First-principles data

With r2SCAN+rVV10, we obtain for ordered LaTe0.75S0.25 (11-20) (R-3m) (6.5 Å slab) a density of states within about 0.2 eV of the Fermi level of 0.601 states/eV per atom.
Calculations on Cs4BeAs2 (R-3m) with HSE06 yield a theoretical band gap of 1.46 eV.
When bulk EuPtGe (P213) is measured, the band gap is 0 eV (metallic, no gap). With HISS, we obtain for EuPtGe (001) (P2_13) (12.9 Å slab) a theoretical band gap of 0.00 eV.
With r²SCAN, we obtain for ErAgTe2 (001) (P-42_1m) (9.4 Å slab) (remark: doubtful: the cell isn't fully relaxed) a magnetic moment of 0.75 μB/atom.